TiTaReOs (R-3m) by r²SCAN, with independent particles -> film's extinction coefficient k at 365 nm 3.40, film's refractive index n at 365 nm 3.85
PbZr2SnSe6 (R-3) by r²SCAN, without spin-orbit coupling, over all directions -> electron effective mass 1.47 m_e
Cs4Cu2Cd5S8 (C2), temperature: 300 by HSE06 hybrid DFT -> lattice thermal conductivity in its best direction at 300 K by the Boltzmann equation in HSE06 0.49 W/(m K), mean lattice thermal conductivity with one isotope of each element at 300 K by the Boltzmann equation in HSE06 0.41 W/(m K), share of the heat-carrying phonons' scattering that is by four-phonon collisions at 300 K by the Boltzmann equation in HSE06 24.5 %, free path beyond which half of the heat is carried at 300 K by the Boltzmann equation in HSE06 3.3 nm, lattice thermal conductivity along a at 300 K by the Boltzmann equation in HSE06 0.47 W/(m K), lattice thermal conductivity along b at 300 K by the Boltzmann equation in HSE06 0.49 W/(m K)
Sc2Au3Sb3 (Imm2) by HSE06 hybrid DFT -> theoretical least direct gap 0.72 eV
ordered In0.875Al0.125P (F-43m) by r²SCAN+rVV10 -> lattice thermal conductivity along a at 300 K by the Boltzmann equation in r2SCAN 35.41 W/(m K), lattice thermal conductivity along b at 300 K by the Boltzmann equation in r2SCAN 35.41 W/(m K), lattice thermal conductivity along c at 300 K by the Boltzmann equation in r2SCAN 35.41 W/(m K), free path beyond which half of the heat is carried at 300 K by the Boltzmann equation in r2SCAN 491.4 nm, mean lattice thermal conductivity with one isotope of each element at 300 K by the Boltzmann equation in r2SCAN 35.79 W/(m K), share of the heat-carrying phonons' scattering that is by four-phonon collisions at 300 K by the Boltzmann equation in r2SCAN 18.0 %
K4BC7SCl (P3m1) by HSE06 hybrid DFT -> formation energy -0.56 eV/atom
KTaO2F (P3121), (10-12) surface by r2SCAN meta-GGA -> surface energy 0.67 J/m2
bismuth orthoborate (R-3c) by HSE06 hybrid DFT -> volume 13.0 Å³/atom [observed: BiBO3 (P21/c): volume = 13.07 Å³/atom (diffraction)]
Hf8Tl3PbC4 (Pmm2) by r2SCAN meta-GGA -> magnetic moment 0.00 μB/atom
ThCoGe (Pnma) by r2SCAN meta-GGA -> bulk modulus 96 GPa
Y8BP6 (Fm-3m) by a learned potential, at 300 K with vibrations, on a structure that the potential relaxed and DFT didn't -> volume at 300 K with vibrations by a learned potential 23.86 Å³ per atom
wurtzite cadmium selenide (P63mc) by MPB, on r²SCAN+rVV10 with the gap of HSE06 -> shortest wavelength at which a waveguide's dispersion is anomalous 1104 nm
SrCuAsH (P4/nmm) by r²SCAN+rVV10 -> least plasma energy over polarisations 1.88 eV, ratio of the second-greatest to the greatest of the three principal plasma energies 1, share of sunlight that a flat surface absorbs 59 %, transmittance of daylight through a film 10 nm thick 68 %, plasmonic quality −ε1/ε2 at 1064 nm 5.24, reflectance at 1064 nm 80 %
MoBSe3 (P-3m1), temperature: 300 by Boltzmann equation in r²SCAN+rVV10 -> mean lattice thermal conductivity in r2SCAN with dispersion forces at 300 K 44.5 W/(m K), lattice thermal conductivity in its worst direction at 300 K by the Boltzmann equation in r2SCAN 1.11 W/(m K), ratio of the best direction's lattice thermal conductivity to the worst's at 300 K by the Boltzmann equation in r2SCAN 59.44, mean width of the phonons, as a share of their frequency, at 300 K by the Boltzmann equation in r2SCAN 0.26 %, share of the lattice thermal conductivity that is tunnelling between modes at 300 K by the Boltzmann equation in r2SCAN 0.14 %
Li2Ti5N7 (C2/m), (10-2) surface by r2SCAN meta-GGA -> work function 3.44 eV
hexagonal YGaO3 (P63cm) by r2SCAN meta-GGA -> volume 12.3 Å³/atom
Mn2Al8C5 (R-3m) by r2SCAN meta-GGA -> formation energy -0.09 eV/atom
KNiO2 (P-1), temperature: 300 by Boltzmann equation in the hybrid HSE06 -> mean width of the phonons, as a share of their frequency, at 300 K by the Boltzmann equation in HSE06 1.81 %, share of the lattice thermal conductivity that is tunnelling between modes at 300 K by the Boltzmann equation in HSE06 16.75 %
LiBaSb (P63/mmc) by HSE06 hybrid DFT -> theoretical least direct gap 1.45 eV, theoretical band gap with spin-orbit coupling 1.05 eV
Mg3Pd5Cu (I4mm) by r2SCAN meta-GGA -> volume 14.9 Å³/atom
Mg11CdO12 (P4/mmm) by HSE06 hybrid DFT -> volume 9.7 Å³/atom
GdAgTi2O6 (Cmc21) by r2SCAN meta-GGA -> shear modulus 61 GPa, Young's modulus 158 GPa
CuAu-ordered copper aluminum diselenide by r²SCAN+rVV10 -> formation energy -0.72 eV/atom
HfTa4Fe6Sb5 (I-4) by r2SCAN meta-GGA -> density 11.46 g/cm³, energy above competing phases 86 meV/atom, cohesive energy 5.07 eV/atom
CuPS (Pnma) by r²SCAN+rVV10 -> bulk modulus 93 GPa
YNi4As2 (P42/mnm) by r2SCAN meta-GGA -> resistivity at 300 K of a square wire 8 nm wide in r2SCAN 35.2 μΩ cm
BeAlF5 (C2/c) by r2SCAN meta-GGA -> shear modulus 38 GPa, Young's modulus 93 GPa
CsCuF3 (I4/mcm) by r²SCAN+U -> magnetic moment 0.00 μB/atom
PaPo2Te3 (Cmcm) by vdW-DF-cx -> formation energy -0.41 eV/atom
Fe3Co9Si4 (Pm-3m) by DFT (PBEsol) -> phonon-limited resistivity at 300 K along the best direction 9.41 μΩ cm, mean spin polarisation of a current that phonons alone scatter 97 %, size of the mean spin polarisation of a current that phonons alone scatter 97 %, largest spin polarisation along any direction of a current that phonons alone scatter 97 %
Zr7Al6C11 (R-3m) by r2SCAN meta-GGA -> density 5.26 g/cm³, energy above competing phases 0 meV/atom, cohesive energy 6.76 eV/atom, states at Fermi level 0.08 per eV per atom
Na2InAlSn4 (Cc), temperature: 300 by r²SCAN+rVV10 -> lattice thermal conductivity in its best direction at 300 K by the Boltzmann equation in r2SCAN 0.75 W/(m K), mean lattice thermal conductivity with one isotope of each element at 300 K by the Boltzmann equation in r2SCAN 0.66 W/(m K), share of the heat-carrying phonons' scattering that is by four-phonon collisions at 300 K by the Boltzmann equation in r2SCAN 18.1 %, free path beyond which half of the heat is carried at 300 K by the Boltzmann equation in r2SCAN 18.6 nm, lattice thermal conductivity along a at 300 K by the Boltzmann equation in r2SCAN 0.74 W/(m K), lattice thermal conductivity along b at 300 K by the Boltzmann equation in r2SCAN 0.67 W/(m K)